Formula & Space group & Case & observed & Functional & Remark & Result \\
\hline
rhombohedral scandium orthoaluminate & R3c & - & - & r²SCAN & - & static dielectric constant 15 \\
Be4GaAsTe4 & Pmn21 & - & - & r²SCAN+rVV10 & - & density 5.12 g/cm³; energy above competing phases 5 meV/atom; cohesive energy 3.62 eV/atom \\
cubic Ba2BiScO6 & Fm-3m & - & - & r²SCAN & - & density 7.04 g/cm³; energy above competing phases -97 meV/atom; cohesive energy 5.40 eV/atom \\
1 × 10¹⁶ cm⁻³ doped 4H-GeSi3C4 with a thickness of 10 µm & - & - & - & Quantum ESPRESSO (PBE) & - & breakdown voltage 1060 V; holes' ionisation threshold 3.29 eV \\
C15 ZrCo2 & Fd-3m & - & density 8.46 g/cm³ & r²SCAN & - & density 8.29 g/cm³; energy above competing phases 34 meV/atom; cohesive energy 5.26 eV/atom; states at Fermi level 0.63 per eV per atom \\
hexagonal Ni5GaSb3(10-10) surface & P-6m2 & no spin & - & r²SCAN & - & surface energy 1.3 J/m2 \\
tetragonal AcPaO4 & I41/a & - & - & PET-OMat, on slabs that it relaxed and DFT didn't & - & mean surface energy of the equilibrium shape, from slabs that a learned potential alone relaxed 0.51 J/m²; share of the equilibrium shape on its main form of face, from slabs that a learned potential alone relaxed 100 %; flatness of the equilibrium shape, from slabs that a learned potential alone relaxed 1.02; elongation of the equilibrium shape, from slabs that a learned potential alone relaxed 1; sphericity of the equilibrium shape, from slabs that a learned potential alone relaxed 0.85 \\
monoclinic HfZr2(100) surface & C2/m & - & - & r²SCAN & - & work function 3.5 eV \\
Ge, doped with 10^20.35 cm⁻³ Ga, grown at 900 °C with 10^−2.5 bar of hydrogen & - & - & - & HSE (25% exact exchange in Si, 33% in Ge) & - & acceptor level 0.00983 eV \\
monoclinic Ge2SeS(100) surface & P21/m & - & Ge2SeS (alloy, Pnma): ionisation energy 5.6 eV (XPS) & HSE06, with the vacuum from r²SCAN+rVV10 & - & ionisation energy by HSE06 5.03 eV; electron affinity by HSE06 at the most stable face 3.50 eV \\
monoclinic TlAlF6 & P21/c & - & - & r²SCAN+rVV10, averaged at 300 K & - & mean hole mass 3.63 mₑ \\
orthorhombic Nd2Ni2In & Cmmm & - & - & r²SCAN & 4f moments left out & magnetic moment 0.0 μB/atom \\
tetragonal RbInBr2 & I41/amd & - & - & r²SCAN+rVV10 & - & volume 38 Å³/atom \\
PdP2H2 & P21/c & - & - & r²SCAN+rVV10 & - & formation energy -0.3 eV/atom \\
monoclinic CsCu5TeSe2 & Pm & - & - & r²SCAN & - & magnetic moment 0.0 μB/atom \\
trigonal V2CS2 & P-3m1 & - & - & r²SCAN+rVV10 & - & density 4.36 g/cm³; energy above competing phases 184 meV/atom; cohesive energy 5.63 eV/atom; states at Fermi level 0.31 per eV per atom \\